Calculated properties

Q: What does HSE give for orthorhombic lithium magnesium nitride Li7MgN3 in Amm2?
A: The calculated smallest valence-to-conduction band separation at the same k-point is 1.83 eV.

Task: estimate the r²SCAN result for orthorhombic zirconium manganese phosphide ZrMnP in Pnma.
Answer: density ρ 6.62 g/cc, signed distance to the hull of all other phases (positive above) -58 meV/atom, cohesion energy 5.20 eV atom⁻¹ and density of states at the Fermi level 0.27 per eV per atom

Task: estimate the r²SCAN result for triclinic NaLuMnSc2F12 in P1 (remark: the magnetic order is undecided).
Answer: maximum local moment m_max 4.36 Bohr magnetons and spontaneous magnetization 0.31 T

Task: estimate the PBE linear response result for cubic Mn2ZnPo4 in Fd-3m (transition: Curie).
Answer: Weiss temperature from linear-response exchange parameters 446 K and magnon bandwidth from linear-response theory 79 meV

Experiment gives FeNbO4 (P2/c) a volume of 10.82 Å³/atom (diffraction).
Task: estimate the r²SCAN result for monoclinic FeNbO4 in P2/c.
Answer: volume 10.9 Å3/atom

Task: estimate the r2SCAN+rVV10 result for orthorhombic hafnium zirconium tin antimonide Hf2Zr3Sn2Sb2 in Cmcm.
Answer: volume 21.8 Å3/atom

Q: What does r2SCAN+U linear response give for tetragonal chromium vanadium oxide CrV2O6 in P4_2nm (transition: Curie)?
A: The Weiss temperature from linear-response exchange parameters is 47 K and the magnon bandwidth from linear-response theory is 745 meV.

Q: What does rev-vdW-DF2 give for monoclinic Pt3BrCl5 in C2?
A: The net magnetization is 0.00 μ_B/atom.

Task: estimate the r²SCAN result for tetragonal Pd-Pb-Bi compound Pd6PbBi in P4/mmm.
Answer: net magnetization 0.00 μ_B/atom

Q: What does r²SCAN give for Ca2NiSi2 in Cmcm?
A: The formation energy is -0.55 eV atom⁻¹.

Q: What does r²SCAN give for orthorhombic manganese nickel phosphide MnNiP in Pnma?
A: The net magnetization is 0.00 μ_B/atom.

Q: What does HSE give for monoclinic iron aluminum tantalum oxide FeAlTa2O8 in P2/m?
A: The HSE06 band gap reduction on ferromagnetic spin alignment is 0.03 eV and the HSE06 band gap in the ferromagnetic state is 3.16 eV.

Q: What does r²SCAN give for RbFeO(SO4) in P21?
A: The Debye velocity v_D is 2.27 km s⁻¹, the highest acoustic velocity v_max over all propagation directions is 3.99 km s⁻¹, the minimum acoustic velocity v_min over all propagation directions is 1.66 km s⁻¹, the characteristic acoustic impedance of the polycrystalline material is 10.9 MRayl and the Cahill–Watson–Pohl κ_L,min at room temperature is 0.61 W/(m K).

Q: What does r2SCAN+U give for orthorhombic CoZrF6 (cobalt hexafluorozirconate) in Amm2?
A: The maximum local moment m_max is 2.66 Bohr magnetons, the spontaneous magnetization is 0.00 T and the FM stabilisation energy against the most favourable competing order is 0.0 meV per magnetic atom.

Task: estimate the HSE result for rhombohedral rubidium lithium lutetium fluoride Rb2LiLuF6 in R-3m.
Answer: calculated smallest valence-to-conduction band separation at the same k-point 8.37 eV, density ρ 4.66 g/cc and signed distance to the hull of all other phases (positive above) 27 meV/atom

Q: What does r²SCAN give for orthorhombic niobium ruthenium boride NbRuB in Pmma?
A: The density ρ is 9.33 g/cc, the signed distance to the hull of all other phases (positive above) is 9 meV/atom, the cohesion energy is 6.93 eV atom⁻¹ and the density of states at the Fermi level is 0.52 per eV per atom.

Q: What does GGA-PBE give for orthorhombic BaTaO2N (barium tantalum oxynitride) in Pmma (spin polarization neglected)?
A: The density ρ is 8.57 g/cc and the cohesion energy is 6.67 eV atom⁻¹.

Task: estimate the r²SCAN result for monoclinic magnesium iron gallium nitride MgFe2Ga2N5 in C2.
Answer: volume 11.4 Å3/atom

Task: estimate the r2SCAN+U result for cubic nickel rhenium fluoride NiReF6 in Fm-3m.
Answer: density ρ 4.86 g/cc

Task: estimate the r²SCAN result for tetragonal Ba-Ga compound BaGa4 in I4/mmm.
Answer: shear modulus 37 GPa and elastic modulus (E) 90 GPa

Experiment gives LuTaO4 (phase not stated) a density of 9.75 g/cm³.
Task: estimate the GGA-PBEsol result for triclinic LuTaO4 (lutetium tantalate) in P-1.
Answer: density ρ 10.03 g/cc

Task: estimate the r²SCAN result for Na3GaGeO5 in Pna21.
Answer: formation energy -1.99 eV atom⁻¹

Task: estimate the r2SCAN+U result for cubic cerium copper chromium oxide CeCu3Cr4O12 in Im-3.
Answer: density ρ 6.23 g/cc, signed distance to the hull of all other phases (positive above) 1 meV/atom and density of states at the Fermi level 0.12 per eV per atom

Q: What does r2SCAN+rVV10 give for rhombohedral Mn5SbTe8 in R-3m?
A: The volume is 26.7 Å3/atom.